First-principles data

LiMgPO₄ (lithium magnesium phosphate) (Pnma)
functional: the RPA on formation and cohesion (on r2SCAN's orbitals)
RPA cohesive energy: 5.08 eV atom⁻¹
RPA-calculated E_form: -2.80 eV atom⁻¹

NiAsO₃ (P1)
functional: G0W0@HSE06
smallest same-spin direct gap from G0W0 on top of HSE06: 5.68 eV
exchange splitting of the conduction band minimum from G0W0 on top of HSE06: 0.00 eV
G0W0 quasiparticle band gap with an HSE06 starting point: 5.43 eV
VBM exchange splitting ΔEex (G₀W₀/HSE06): 0.00 eV

La₃MnBi₅ (P6₃/mcm)
functional: DFT-r2SCAN
formation energy per atom: -0.83 eV atom⁻¹

BaCaSn₂O₆ (P4/mmm)
functional: DFT-HSE06
calculated direct gap Eg^dir: 3.75 eV

Hf4Al3 (P6/mmm)
functional: the RPA on formation and cohesion (on r2SCAN's orbitals)
RPA cohesive energy: 5.39 eV atom⁻¹
RPA-calculated E_form: -0.38 eV atom⁻¹

cubic perovskite lead zirconate
functional: DFT-r2SCAN
bulk modulus K: 171 GPa
measured: PbZrO3 (Pbam): bulk modulus 102 GPa

Ag₂MoTe₄O₁₂ (C2/c)
functional: DFT-r2SCAN
calculated electronic band gap: 2.36 eV

Li₃FeSiO₅ (Pna2₁)
functional: derived from the RPA on the spins' coupling (on r2SCAN+U's orbitals)
ΔE_RPA = E(FM) − E(lowest antiparallel order): 170 meV per magnetic atom

Sc₃RhO₆ (R3̄)
functional: DFT-HSE06
calculated direct gap Eg^dir: 3.85 eV

ZrMoO₅ (C2/c)
functional: DD-RSH-CAM with spin-orbit coupling
calculated DD-RSH-CAM Eg(min. direct) − Eg(fundamental): 0.03 eV

SnVO2 (R-3m)
functional: DFT-HSE06
calculated electronic band gap: 0.00 eV

CaC₅H₂O₄N₂·H₂O (P2₁/c)
functional: DFT-r2SCAN
volume: 9.8 Å3/atom
measured: volume 9.88 Å³/atom (295 K, diffraction)